Relaxed structures from a DFT study of interstitial Co in Pb2ZrTiO6 (R3m)

They can include metastable forms and reference structures, such as a clean host or a free molecule. Learned potentials proposed many of the starting structures, and made any amorphous part.

A periodic cell (CoO36Pb12Ti6Zr6, charge +3, atomic moments summing to 2 μB), relaxed in r2SCAN:
61
Lattice="5.7339 -6.621 -4.7477 -2.867 8.2762 -4.7477 5.7339 6.621 4.7477" pbc="T T T"
O 4.197 2.404 -7.585
Co 1.352 4.093 -6.385
Ti 2.922 1.58 -6.285
O 2.674 3.3 -5.325
O 1.338 5.627 -5.345
O 7.093 5.66 -5.311
O 4.289 5.761 -5.296
O 5.631 -1.692 -5.217
O 4.21 0.788 -5.235
Pb 3.075 -1.575 -4.887
Pb 5.769 3.477 -4.87
Zr 5.773 0.078 -3.872
Zr 2.857 4.956 -3.912
Zr 8.568 5.037 -3.874
Pb 6.241 -3.017 -2.866
O 4.271 3.996 -2.885
O 2.725 6.682 -2.861
O 8.426 6.779 -2.859
O 4.197 8.966 -2.881
O 4.179 -0.874 -2.847
O 7.197 -0.905 -2.801
O 5.625 1.734 -2.777
O 1.278 4.109 -2.776
O 7 4.113 -2.848
O 1.521 9.082 -2.789
O 7.138 9.195 -2.688
Pb 8.734 1.694 -2.506
Pb 3.073 1.776 -2.537
Pb 0.182 6.541 -2.487
Pb 5.769 6.69 -2.434
Ti 2.817 -1.579 -1.55
Ti 8.675 -1.628 -1.511
Ti 0.045 3.308 -1.472
Ti 5.766 3.316 -1.528
Ti 2.848 8.274 -1.513
O 4.213 2.52 -0.56
O 5.56 4.962 -0.564
O 1.399 7.435 -0.557
O 2.815 -0.045 -0.504
O 8.574 -0.045 -0.51
O 7.075 2.488 -0.485
O 9.966 2.466 -0.545
O 7.155 7.363 -0.535
O 4.264 7.453 -0.498
O 2.907 9.9 -0.495
O 4.221 12.474 -0.513
O 1.32 2.443 -0.439
Pb 3.095 4.953 -0.188
Pb 5.833 -0.051 -0.092
Pb 0.174 0.084 -0.116
Pb 5.37 9.738 0.12
Zr 8.533 1.63 0.751
Zr 2.943 1.597 0.867
Zr 5.806 6.56 0.858
O 2.793 3.391 1.87
O 7.217 5.58 1.904
O 4.219 5.696 1.921
O 5.59 8.315 1.94
O 4.254 10.672 1.954
O 8.641 3.251 2.062
Pb 5.792 3.306 2.308

A periodic cell (CoO36Pb12Ti6Zr6, charge +3, atomic moments summing to 3.9 μB), relaxed in r2SCAN:
61
Lattice="5.7339 -6.621 -4.7477 -2.867 8.2762 -4.7477 5.7339 6.621 4.7477" pbc="T T T"
O 4.197 2.439 -7.577
Co 1.362 4.067 -6.412
Ti 2.944 1.556 -6.3
O 4.257 0.818 -5.251
O 2.659 3.312 -5.343
O 4.318 5.726 -5.307
O 7.135 5.695 -5.323
O 1.375 5.774 -5.274
O 5.636 -1.699 -5.205
Pb 5.764 3.484 -4.857
Pb 3.055 -1.591 -4.845
Zr 5.775 0.088 -3.877
Zr 2.861 4.985 -3.899
Zr 8.579 5.045 -3.887
O 4.18 -0.857 -2.856
O 4.281 3.994 -2.886
O 7.017 4.117 -2.868
O 4.176 9.007 -2.884
Pb 6.25 -2.987 -2.802
O 7.187 -0.926 -2.807
O 5.639 1.74 -2.783
O 1.283 4.097 -2.798
O 2.783 6.685 -2.841
O 8.518 6.745 -2.829
O 1.483 9.018 -2.8
O 7.136 9.055 -2.812
Pb 8.736 1.739 -2.543
Pb 3.083 1.78 -2.535
Pb 0.203 6.648 -2.498
Pb 5.787 6.753 -2.447
Ti 2.85 -1.564 -1.487
Ti 8.702 -1.628 -1.526
Ti 0.051 3.337 -1.456
Ti 5.768 3.342 -1.532
Ti 2.879 8.302 -1.505
O 9.993 2.435 -0.561
O 4.24 2.513 -0.554
O 5.575 4.972 -0.564
O 8.567 -0.054 -0.533
O 2.83 -0.011 -0.51
O 7.105 2.529 -0.506
O 1.44 7.419 -0.542
O 7.2 7.363 -0.526
O 4.304 7.476 -0.516
O 2.916 9.9 -0.492
O 4.278 12.412 -0.531
O 1.324 2.451 -0.435
Pb 3.099 5.013 -0.198
Pb 5.76 -0.051 -0.097
Pb 0.079 0.195 -0.078
Pb 5.426 9.788 0.16
Zr 8.514 1.595 0.711
Zr 2.941 1.63 0.863
Zr 5.832 6.569 0.86
O 2.792 3.411 1.868
O 7.217 5.558 1.903
O 4.219 5.709 1.897
O 5.609 8.328 1.91
O 4.264 10.635 1.931
O 8.701 3.236 2.038
Pb 5.849 3.362 2.295

A periodic cell (CoO36Pb12Ti6Zr6, charge +1), relaxed in r2SCAN with forces of up to 0.14 eV/Å left:
61
Lattice="5.7339 -6.621 -4.7477 -2.867 8.2762 -4.7477 5.7339 6.621 4.7477" pbc="T T T"
O 4.198 2.477 -7.619
Co 1.383 4.117 -6.42
Ti 2.921 1.641 -6.292
O 4.259 0.815 -5.279
O 2.733 3.277 -5.3
O 1.381 5.728 -5.332
O 7.154 5.743 -5.318
O 4.343 5.777 -5.3
O 5.639 -1.689 -5.223
Pb 3.062 -1.556 -4.886
Pb 5.764 3.444 -4.838
Zr 2.852 4.946 -3.96
Zr 5.798 0.065 -3.889
Zr 8.598 5.022 -3.867
Pb 6.154 -3.099 -2.969
O 4.2 -0.811 -2.864
O 5.69 1.784 -2.869
O 4.281 4.006 -2.89
O 6.998 4.174 -2.862
O 2.782 6.692 -2.905
O 8.513 6.778 -2.888
O 4.207 9.015 -2.874
O 7.257 -0.837 -2.815
O 1.281 4.162 -2.807
O 1.511 9.026 -2.837
O 7.17 9.112 -2.72
Pb 3.078 1.748 -2.53
Pb 0.177 6.554 -2.505
Pb 5.798 6.678 -2.451
Pb 8.749 1.645 -2.445
Ti 2.867 -1.624 -1.533
Ti 8.642 -1.641 -1.5
Ti 0.056 3.311 -1.547
Ti 5.789 3.323 -1.519
Ti 2.848 8.285 -1.545
O 4.298 2.446 -0.588
O 5.585 4.95 -0.551
O 7.189 7.346 -0.556
O 1.437 7.392 -0.589
O 2.8 -0.025 -0.533
O 8.598 -0.017 -0.521
O 10.041 2.447 -0.521
O 1.381 2.487 -0.485
O 7.145 2.493 -0.546
O 4.279 7.438 -0.549
O 2.85 9.903 -0.531
O 4.269 12.42 -0.531
Pb 5.855 -0.021 -0.085
Pb 0.155 0.071 -0.125
Pb 3.067 5.028 -0.145
Pb 5.395 9.772 -0.036
Zr 2.95 1.633 0.846
Zr 8.602 1.665 0.822
Zr 5.825 6.604 0.864
O 2.912 3.409 1.864
O 7.215 5.617 1.903
O 4.238 5.754 1.891
O 8.643 3.349 1.993
O 5.684 8.329 1.959
O 4.273 10.71 1.996
Pb 5.764 3.396 2.297

A periodic cell (CoO36Pb12Ti6Zr6, charge +1, atomic moments summing to 2 μB), relaxed in r2SCAN:
61
Lattice="5.7339 -6.621 -4.7477 -2.867 8.2762 -4.7477 5.7339 6.621 4.7477" pbc="T T T"
O 4.239 2.46 -7.586
Co 1.375 4.077 -6.373
Ti 2.834 1.652 -6.263
O 4.298 0.787 -5.304
O 4.341 5.717 -5.314
O 7.142 5.763 -5.303
O 5.58 -1.689 -5.233
O 2.88 3.223 -5.184
O 1.398 5.883 -5.218
Pb 2.994 -1.531 -4.855
Pb 5.612 3.47 -4.846
Zr 5.77 0.062 -3.903
Zr 2.785 4.953 -3.907
Zr 8.53 5.02 -3.89
O 4.136 -0.782 -2.859
O 4.329 4.068 -2.875
O 4.217 9.069 -2.879
Pb 6.253 -3.094 -2.808
O 7.155 -0.947 -2.812
O 5.624 1.744 -2.819
O 7.043 4.091 -2.834
O 3.014 6.696 -2.84
O 8.716 6.705 -2.842
O 1.518 8.99 -2.817
O 7.208 8.974 -2.804
O 1.324 4.145 -2.725
Pb 3.074 1.702 -2.559
Pb 8.686 1.756 -2.455
Pb -0.113 6.613 -2.481
Pb 5.604 6.685 -2.473
Ti 2.888 -1.635 -1.517
Ti 8.679 -1.609 -1.509
Ti 0.057 3.321 -1.491
Ti 5.769 3.327 -1.522
Ti 2.812 8.259 -1.539
O 9.988 2.434 -0.579
O 4.239 2.505 -0.574
O 2.733 0.013 -0.545
O 8.497 -0.033 -0.519
O 7.112 2.484 -0.525
O 5.57 4.958 -0.541
O 7.229 7.333 -0.518
O 1.473 7.388 -0.541
O 4.347 7.511 -0.54
O 2.943 9.901 -0.529
O 4.277 12.415 -0.533
O 1.327 2.507 -0.411
Pb 3.065 4.949 -0.179
Pb 5.909 -0.046 -0.101
Pb 0.185 0.065 -0.09
Pb 5.345 9.766 0.029
Zr 2.967 1.593 0.843
Zr 8.629 1.665 0.834
Zr 5.786 6.598 0.878
O 2.82 3.4 1.853
O 7.161 5.643 1.933
O 4.168 5.77 1.895
O 5.667 8.361 1.914
O 4.287 10.648 1.896
O 8.564 3.385 1.955
Pb 5.925 3.342 2.275

A periodic cell (CoO36Pb12Ti6Zr6, charge +2, atomic moments summing to 1 μB), relaxed in r2SCAN with forces of up to 0.10 eV/Å left:
61
Lattice="5.7339 -6.621 -4.7477 -2.867 8.2762 -4.7477 5.7339 6.621 4.7477" pbc="T T T"
O 4.209 2.398 -7.585
Co 1.347 4.089 -6.402
Ti 2.91 1.613 -6.274
O 2.715 3.274 -5.299
O 1.332 5.686 -5.309
O 7.092 5.674 -5.305
O 4.292 5.759 -5.299
O 5.627 -1.693 -5.221
O 4.21 0.789 -5.236
Pb 3.055 -1.573 -4.861
Pb 5.742 3.48 -4.855
Zr 5.77 0.071 -3.882
Zr 2.837 4.948 -3.933
Zr 8.568 5.03 -3.871
O 4.176 -0.867 -2.853
O 4.272 4.002 -2.889
O 2.728 6.675 -2.86
O 4.201 8.961 -2.882
Pb 6.214 -3.038 -2.829
O 7.182 -0.915 -2.802
O 5.616 1.729 -2.783
O 1.28 4.104 -2.774
O 7.007 4.093 -2.85
O 8.458 6.747 -2.844
O 1.517 9.068 -2.799
O 7.158 9.115 -2.736
Pb 8.73 1.701 -2.484
Pb 3.076 1.765 -2.549
Pb 0.176 6.564 -2.498
Pb 5.782 6.714 -2.44
Ti 2.847 -1.605 -1.529
Ti 8.669 -1.622 -1.51
Ti 0.043 3.31 -1.476
Ti 5.771 3.311 -1.521
Ti 2.852 8.273 -1.516
O 4.211 2.52 -0.563
O 9.961 2.47 -0.553
O 5.569 4.952 -0.555
O 1.401 7.433 -0.557
O 2.814 -0.038 -0.508
O 8.568 -0.035 -0.524
O 7.074 2.468 -0.494
O 4.267 7.448 -0.514
O 7.147 7.362 -0.535
O 2.915 9.9 -0.513
O 4.217 12.467 -0.514
O 1.312 2.442 -0.438
Pb 3.098 4.952 -0.188
Pb 5.845 -0.047 -0.087
Pb 0.158 0.073 -0.088
Pb 5.4 9.757 0.095
Zr 8.57 1.644 0.801
Zr 2.942 1.598 0.862
Zr 5.802 6.566 0.866
O 2.777 3.39 1.869
O 7.202 5.614 1.919
O 4.205 5.697 1.909
O 5.59 8.324 1.932
O 4.266 10.667 1.939
O 8.586 3.295 2.027
Pb 5.829 3.329 2.308

A periodic cell (CoO36Pb12Ti6Zr6, charge +2, atomic moments summing to 2.9 μB), relaxed in r2SCAN:
61
Lattice="5.7339 -6.621 -4.7477 -2.867 8.2762 -4.7477 5.7339 6.621 4.7477" pbc="T T T"
O 4.209 2.395 -7.579
Co 1.351 4.084 -6.391
Ti 2.932 1.594 -6.254
O 2.766 3.25 -5.263
O 1.339 5.745 -5.269
O 7.096 5.686 -5.297
O 4.295 5.758 -5.29
O 5.621 -1.705 -5.208
O 4.23 0.772 -5.243
Pb 5.734 3.481 -4.863
Pb 3.046 -1.621 -4.834
Zr 5.767 0.069 -3.884
Zr 2.852 4.951 -3.908
Zr 8.564 5.034 -3.872
O 4.288 4.013 -2.871
O 7.017 4.077 -2.856
O 4.188 8.956 -2.892
Pb 6.221 -3.027 -2.829
O 4.171 -0.87 -2.849
O 7.173 -0.93 -2.807
O 5.596 1.728 -2.79
O 1.293 4.101 -2.76
O 2.743 6.671 -2.839
O 8.474 6.74 -2.833
O 1.502 9.039 -2.804
O 7.141 9.081 -2.793
Pb 3.07 1.758 -2.554
Pb 8.722 1.707 -2.51
Pb 0.18 6.578 -2.503
Pb 5.803 6.76 -2.451
Ti 2.842 -1.583 -1.507
Ti 8.68 -1.633 -1.517
Ti 0.042 3.313 -1.471
Ti 5.758 3.324 -1.531
Ti 2.855 8.277 -1.516
O 4.2 2.53 -0.56
O 9.95 2.469 -0.572
O 2.814 -0.016 -0.516
O 8.562 -0.041 -0.545
O 7.063 2.466 -0.512
O 5.579 4.95 -0.545
O 1.41 7.433 -0.546
O 7.154 7.371 -0.532
O 4.278 7.465 -0.51
O 2.928 9.902 -0.516
O 4.229 12.46 -0.516
O 1.293 2.444 -0.415
Pb 3.103 4.956 -0.194
Pb 5.81 -0.076 -0.096
Pb 0.105 0.105 -0.054
Pb 5.398 9.757 0.112
Zr 8.533 1.627 0.751
Zr 2.94 1.606 0.863
Zr 5.805 6.566 0.864
O 2.768 3.39 1.877
O 7.2 5.622 1.927
O 4.2 5.701 1.898
O 5.59 8.33 1.92
O 4.274 10.66 1.923
O 8.549 3.291 1.98
Pb 5.886 3.339 2.295

A periodic cell (CoO36Pb12Ti6Zr6, charge +4, atomic moments summing to 2.9 μB), relaxed in r2SCAN with forces of up to 0.14 eV/Å left:
61
Lattice="5.7339 -6.621 -4.7477 -2.867 8.2762 -4.7477 5.7339 6.621 4.7477" pbc="T T T"
O 4.183 2.411 -7.581
Co 1.337 4.077 -6.367
Ti 2.931 1.555 -6.289
O 1.326 5.586 -5.35
O 2.642 3.311 -5.334
O 7.086 5.644 -5.315
O 4.263 5.749 -5.313
O 5.646 -1.689 -5.223
O 4.212 0.779 -5.233
Pb 3.085 -1.574 -4.888
Pb 5.778 3.47 -4.875
Zr 5.777 0.08 -3.865
Zr 2.869 4.967 -3.882
Zr 8.562 5.043 -3.88
O 4.279 3.992 -2.887
O 7.014 4.092 -2.852
O 8.422 6.79 -2.86
O 4.202 8.967 -2.89
Pb 6.235 -2.997 -2.811
O 4.199 -0.917 -2.84
O 7.198 -0.909 -2.794
O 5.618 1.724 -2.759
O 1.279 4.093 -2.792
O 2.722 6.685 -2.849
O 1.526 9.101 -2.783
O 7.128 9.231 -2.66
Pb 8.732 1.714 -2.55
Pb 3.055 1.788 -2.528
Pb 0.178 6.547 -2.471
Pb 5.748 6.689 -2.439
Ti 2.798 -1.566 -1.554
Ti 8.691 -1.625 -1.52
Ti 0.045 3.312 -1.457
Ti 5.757 3.32 -1.534
Ti 2.853 8.278 -1.514
O 4.208 2.531 -0.552
O 5.562 4.969 -0.575
O 8.599 -0.054 -0.5
O 2.833 -0.049 -0.501
O 1.322 2.424 -0.453
O 7.069 2.495 -0.477
O 9.968 2.472 -0.549
O 7.161 7.369 -0.541
O 1.404 7.457 -0.542
O 4.282 7.467 -0.505
O 2.943 9.909 -0.496
O 4.225 12.487 -0.515
Pb 3.081 4.943 -0.182
Pb 5.809 -0.033 -0.095
Pb 0.177 0.091 -0.137
Pb 5.379 9.743 0.141
Zr 8.509 1.621 0.706
Zr 5.808 6.554 0.845
Zr 2.933 1.602 0.874
O 2.776 3.399 1.867
O 7.233 5.581 1.892
O 4.226 5.687 1.921
O 5.583 8.319 1.918
O 4.265 10.675 1.939
O 8.662 3.215 2.09
Pb 5.785 3.285 2.307

A periodic cell (CoO36Pb12Ti6Zr6, charge +5, atomic moments summing to 1.9 μB), relaxed in r2SCAN with forces of up to 0.13 eV/Å left:
61
Lattice="5.7339 -6.621 -4.7477 -2.867 8.2762 -4.7477 5.7339 6.621 4.7477" pbc="T T T"
O 4.104 2.602 -7.56
Ti 2.935 1.56 -6.277
Co 1.272 4.052 -6.312
O 1.345 5.594 -5.354
O 4.287 0.863 -5.254
O 2.545 3.283 -5.281
O 4.285 5.625 -5.334
O 7.117 5.686 -5.345
O 5.595 -1.687 -5.235
Pb 3.013 -1.556 -4.865
Pb 5.76 3.46 -4.877
Zr 5.772 0.047 -3.864
Zr 2.863 4.957 -3.871
Zr 8.528 5.079 -3.89
O 4.262 3.941 -2.885
O 8.556 6.831 -2.893
O 4.122 9.09 -2.934
O 4.134 -0.844 -2.83
O 1.242 4.183 -2.789
O 6.991 4.165 -2.849
O 2.845 6.708 -2.844
Pb 6.276 -3.125 -2.744
O 7.124 -0.973 -2.744
O 5.696 1.709 -2.749
O 1.457 9.105 -2.657
O 7.055 9.18 -2.594
Pb 8.681 1.685 -2.549
Pb 3.08 1.75 -2.544
Pb 0.124 6.478 -2.476
Pb 5.747 6.697 -2.437
Ti 8.714 -1.617 -1.561
Ti 2.814 8.236 -1.569
Ti 2.786 -1.574 -1.536
Ti 5.768 3.322 -1.538
Ti 0.043 3.316 -1.448
O 10.029 2.364 -0.569
O 5.512 4.986 -0.573
O 4.423 7.62 -0.554
O 8.458 -0.084 -0.486
O 1.369 2.464 -0.482
O 4.258 2.476 -0.535
O 7.129 2.562 -0.502
O 7.268 7.247 -0.533
O 1.511 7.363 -0.498
O 2.998 9.906 -0.471
O 4.298 12.374 -0.51
O 2.76 -0.07 -0.44
Pb 5.897 -0.059 -0.201
Pb 3.047 4.911 -0.2
Pb 0.187 0.16 -0.138
Pb 5.243 9.761 0.128
Zr 8.524 1.619 0.716
Zr 5.811 6.556 0.84
Zr 2.97 1.591 0.859
O 2.814 3.437 1.819
O 5.651 8.387 1.835
O 7.178 5.559 1.932
O 4.147 5.831 1.907
O 4.25 10.665 1.925
O 8.689 3.232 2.084
Pb 5.827 3.197 2.276

A periodic cell (CoO36Pb12Ti6Zr6, charge +5, atomic moments summing to 3.8 μB), relaxed in r2SCAN:
61
Lattice="5.7339 -6.621 -4.7477 -2.867 8.2762 -4.7477 5.7339 6.621 4.7477" pbc="T T T"
O 4.114 2.544 -7.561
Co 1.338 4.088 -6.37
Ti 2.956 1.541 -6.294
O 1.363 5.577 -5.374
O 2.574 3.319 -5.32
O 4.285 5.679 -5.328
O 7.124 5.685 -5.332
O 5.59 -1.704 -5.208
O 4.254 0.82 -5.247
Pb 3.059 -1.564 -4.901
Pb 5.814 3.44 -4.876
Zr 5.773 0.054 -3.853
Zr 2.893 4.965 -3.867
Zr 8.559 5.058 -3.88
O 4.262 3.963 -2.859
O 2.803 6.711 -2.877
O 8.487 6.821 -2.884
O 4.15 9.084 -2.873
Pb 6.29 -3.074 -2.844
O 7.176 -0.944 -2.783
O 4.153 -0.846 -2.811
O 5.7 1.744 -2.789
O 1.263 4.174 -2.777
O 6.973 4.2 -2.841
O 1.476 9.069 -2.735
Pb 8.727 1.67 -2.562
O 7.091 9.253 -2.622
Pb 3.079 1.752 -2.532
Pb 0.182 6.507 -2.469
Pb 5.766 6.635 -2.436
Ti 2.76 -1.559 -1.544
Ti 8.692 -1.635 -1.523
Ti 0.043 3.314 -1.475
Ti 5.757 3.324 -1.535
Ti 2.835 8.266 -1.517
O 4.261 2.451 -0.552
O 5.53 4.978 -0.561
O 2.749 -0.068 -0.464
O 8.501 -0.087 -0.46
O 10.017 2.377 -0.54
O 1.347 2.464 -0.455
O 7.122 2.568 -0.495
O 7.21 7.335 -0.545
O 1.45 7.36 -0.544
O 4.313 7.516 -0.502
O 2.869 9.881 -0.452
O 4.3 12.353 -0.533
Pb 0.145 0.178 -0.167
Pb 3.058 4.976 -0.185
Pb 5.828 -0.069 -0.118
Pb 5.303 9.746 0.109
Zr 8.48 1.611 0.677
Zr 2.953 1.592 0.861
Zr 5.804 6.568 0.853
O 2.836 3.415 1.842
O 7.194 5.546 1.916
O 4.179 5.793 1.935
O 5.643 8.345 1.908
O 4.232 10.65 1.959
O 8.751 3.233 2.069
Pb 5.75 3.24 2.284

A periodic cell (CoO36Pb12Ti6Zr6, charge +7, atomic moments summing to 3.8 μB), relaxed in r2SCAN with forces of up to 0.19 eV/Å left:
61
Lattice="5.7339 -6.621 -4.7477 -2.867 8.2762 -4.7477 5.7339 6.621 4.7477" pbc="T T T"
O 2.992 0.245 -7.607
O 4.097 2.786 -7.51
Co 1.372 4.166 -6.444
Ti 2.909 1.54 -6.216
O 1.454 5.643 -5.461
O 4.342 5.542 -5.415
O 5.43 -1.601 -5.315
O 2.508 3.34 -5.32
O 7.268 5.949 -5.305
O 4.331 1.047 -5.197
Pb 5.842 3.297 -4.855
Zr 5.693 -0.001 -3.862
Zr 8.557 5.083 -3.881
Zr 2.899 4.929 -3.833
O 7.052 -1.254 -2.906
O 4.288 3.866 -2.913
O 4.115 9.171 -2.89
O 3.107 -3.307 -2.782
O 4.05 -0.689 -2.798
O 0.113 1.732 -2.766
O 5.939 1.705 -2.802
O 1.23 4.23 -2.801
O 7 4.275 -2.831
O 3.065 6.664 -2.838
O 1.463 8.882 -2.794
Pb 6.596 -3.334 -2.722
Pb 3.014 1.672 -2.619
Pb 8.57 1.734 -2.635
O 7.097 9.279 -2.646
Pb 0.133 6.534 -2.466
Pb 5.702 6.638 -2.437
Ti 8.782 -1.617 -1.542
Ti 2.719 -1.544 -1.548
Ti 5.753 3.341 -1.547
Ti 2.85 8.298 -1.497
Ti -0.043 3.345 -1.397
O 4.337 2.359 -0.604
O 5.497 5.018 -0.605
O 8.354 -0.068 -0.539
O 2.581 -0.029 -0.477
O 10.026 2.391 -0.549
O 7.175 2.697 -0.48
O 1.546 7.274 -0.515
O 7.289 7.307 -0.485
O 4.416 7.675 -0.482
O 2.754 9.908 -0.481
O 4.419 12.227 -0.522
O 1.322 2.729 -0.218
Pb 2.963 5.001 -0.236
Pb 8.641 4.972 -0.166
Pb 5.843 -0.133 -0.131
Pb 0.107 0.207 -0.126
Pb 5.405 9.814 0.209
Zr 8.467 1.596 0.667
Zr 3.082 1.58 0.794
Zr 5.755 6.6 0.879
O 3.072 3.354 1.908
O 7.098 5.484 1.948
O 4.063 5.906 1.868
O 4.212 10.569 1.931
Pb 5.801 3.216 2.257

A periodic cell (CoO36Pb12Ti6Zr6, charge +6, atomic moments summing to 1.1 μB), relaxed in r2SCAN with forces of up to 0.15 eV/Å left:
61
Lattice="5.7339 -6.621 -4.7477 -2.867 8.2762 -4.7477 5.7339 6.621 4.7477" pbc="T T T"
O 2.989 0.231 -7.613
O 4.105 2.752 -7.536
Co 1.379 4.134 -6.427
Ti 2.873 1.54 -6.209
O 4.344 5.548 -5.387
O 1.429 5.651 -5.43
O 5.445 -1.624 -5.301
O 2.536 3.306 -5.301
O 7.241 5.897 -5.323
O 4.326 1.027 -5.21
Pb 5.785 3.311 -4.838
Zr 5.691 -0.002 -3.862
Zr 2.85 4.928 -3.858
Zr 8.516 5.084 -3.867
O 7.047 -1.226 -2.876
O 4.26 3.867 -2.923
O 4.114 9.151 -2.894
O 3.065 -3.319 -2.768
O 4.041 -0.701 -2.812
O 5.871 1.702 -2.797
O 1.201 4.227 -2.802
O 6.972 4.249 -2.832
O 3.033 6.665 -2.837
O 1.457 8.907 -2.768
Pb 6.524 -3.329 -2.694
Pb 3.015 1.701 -2.612
Pb 8.595 1.732 -2.588
O 7.099 9.213 -2.648
Pb 0.083 6.526 -2.464
Pb 5.652 6.649 -2.436
Ti 2.767 -1.574 -1.549
Ti 8.755 -1.616 -1.54
Ti 5.745 3.327 -1.532
Ti 2.818 8.268 -1.502
Ti -0.031 3.333 -1.42
O 4.312 2.372 -0.593
O 10.019 2.369 -0.564
O 5.479 5.002 -0.594
O 8.361 -0.072 -0.532
O 7.159 2.657 -0.491
O 1.533 7.273 -0.507
O 7.291 7.255 -0.482
O 4.423 7.649 -0.516
O 2.806 9.883 -0.462
O 4.397 12.194 -0.514
O 2.618 -0.071 -0.449
O 1.324 2.659 -0.294
Pb 2.963 4.975 -0.211
Pb 5.858 -0.117 -0.123
Pb 0.121 0.207 -0.104
Pb 8.648 4.952 -0.138
Pb 5.302 9.84 0.162
Zr 8.496 1.602 0.716
Zr 3.055 1.572 0.805
Zr 5.76 6.593 0.879
O 3.003 3.367 1.879
O 4.062 5.89 1.87
O 5.772 8.374 1.924
O 4.188 10.59 1.94
O 7.089 5.486 1.97
Pb 5.819 3.224 2.282

A periodic cell (CoO36Pb12Ti6Zr6, charge +6, atomic moments summing to 2.8 μB), relaxed in r2SCAN:
61
Lattice="5.7339 -6.621 -4.7477 -2.867 8.2762 -4.7477 5.7339 6.621 4.7477" pbc="T T T"
O 2.969 0.232 -7.611
O 4.116 2.752 -7.514
Co 1.367 4.148 -6.425
Ti 2.874 1.541 -6.216
O 4.338 5.548 -5.397
O 1.412 5.661 -5.421
O 5.41 -1.611 -5.319
O 2.522 3.314 -5.306
O 7.223 5.895 -5.298
O 4.306 1.029 -5.193
Pb 5.817 3.307 -4.84
Zr 5.68 -0.012 -3.864
Zr 8.544 5.084 -3.877
Zr 2.854 4.916 -3.845
O 7.037 -1.242 -2.9
O 4.291 3.884 -2.925
O 3.029 6.67 -2.854
O 4.12 9.148 -2.873
O 3.05 -3.303 -2.767
O 4.032 -0.69 -2.816
O 5.884 1.701 -2.801
O 7.008 4.23 -2.823
O 1.468 8.901 -2.786
Pb 6.548 -3.346 -2.703
O 1.246 4.224 -2.75
O 7.117 9.227 -2.664
Pb 3.034 1.662 -2.626
Pb 8.594 1.745 -2.577
Pb 0.113 6.521 -2.466
Pb 5.678 6.62 -2.434
Ti 2.735 -1.576 -1.547
Ti 8.755 -1.624 -1.534
Ti 5.747 3.328 -1.537
Ti 2.835 8.268 -1.506
Ti -0.037 3.345 -1.424
O 4.3 2.389 -0.607
O 10 2.392 -0.572
O 5.492 4.999 -0.592
O 8.36 -0.073 -0.529
O 2.599 -0.036 -0.477
O 7.146 2.647 -0.481
O 1.516 7.275 -0.524
O 7.256 7.291 -0.493
O 4.392 7.621 -0.501
O 2.802 9.89 -0.475
O 4.363 12.251 -0.527
O 1.286 2.702 -0.215
Pb 2.962 4.977 -0.213
Pb 5.863 -0.135 -0.136
Pb 0.112 0.197 -0.101
Pb 8.631 4.942 -0.141
Pb 5.344 9.789 0.153
Zr 8.489 1.603 0.721
Zr 3.072 1.571 0.798
Zr 5.744 6.585 0.887
O 3.034 3.352 1.9
O 7.092 5.491 1.942
O 4.057 5.886 1.88
O 5.801 8.358 1.948
O 4.221 10.589 1.92
Pb 5.8 3.216 2.266

A periodic cell (CoO36Pb12Ti6Zr6, charge +6, atomic moments summing to 4.6 μB), relaxed in r2SCAN with forces of up to 0.13 eV/Å left:
61
Lattice="5.7339 -6.621 -4.7477 -2.867 8.2762 -4.7477 5.7339 6.621 4.7477" pbc="T T T"
O 4.076 2.68 -7.56
Co 1.318 4.102 -6.376
Ti 2.932 1.541 -6.254
O 1.391 5.595 -5.403
O 4.321 5.6 -5.36
O 2.516 3.311 -5.302
O 7.19 5.805 -5.327
O 5.53 -1.667 -5.246
O 4.312 0.953 -5.233
Pb 2.973 -1.615 -4.896
Pb 5.821 3.364 -4.843
Zr 2.894 4.941 -3.85
Zr 8.544 5.078 -3.876
Zr 5.722 0.021 -3.842
O 4.26 3.879 -2.885
O 2.94 6.683 -2.853
O 8.611 6.852 -2.885
O 4.103 9.145 -2.895
Pb 6.394 -3.186 -2.791
O 7.146 -1.039 -2.827
O 4.099 -0.771 -2.8
O 5.891 1.745 -2.815
O 1.238 4.215 -2.793
O 6.963 4.279 -2.836
O 1.441 8.946 -2.758
O 3.045 -3.361 -2.716
Pb 8.595 1.691 -2.587
O 7.054 9.241 -2.605
Pb 2.973 1.724 -2.543
Pb 0.166 6.503 -2.45
Pb 5.748 6.619 -2.429
Ti 2.734 -1.557 -1.542
Ti 8.712 -1.639 -1.522
Ti 5.737 3.315 -1.528
Ti 2.828 8.273 -1.516
Ti 0.016 3.314 -1.446
O 4.333 2.357 -0.571
O 5.491 4.99 -0.585
O 2.656 -0.062 -0.467
O 8.415 -0.077 -0.494
O 10.055 2.354 -0.529
O 7.184 2.657 -0.507
O 1.505 7.298 -0.532
O 7.268 7.277 -0.526
O 4.373 7.601 -0.5
O 2.814 9.884 -0.458
O 4.348 12.272 -0.534
O 1.395 2.55 -0.447
Pb 2.989 4.997 -0.186
Pb 5.816 -0.095 -0.106
Pb 0.116 0.205 -0.146
Pb 5.285 9.77 0.158
Zr 8.475 1.602 0.679
Zr 2.99 1.587 0.841
Zr 5.767 6.575 0.864
O 2.929 3.394 1.85
O 7.141 5.5 1.924
O 4.132 5.846 1.909
O 5.769 8.354 1.917
O 4.205 10.597 1.954
Pb 5.766 3.246 2.279
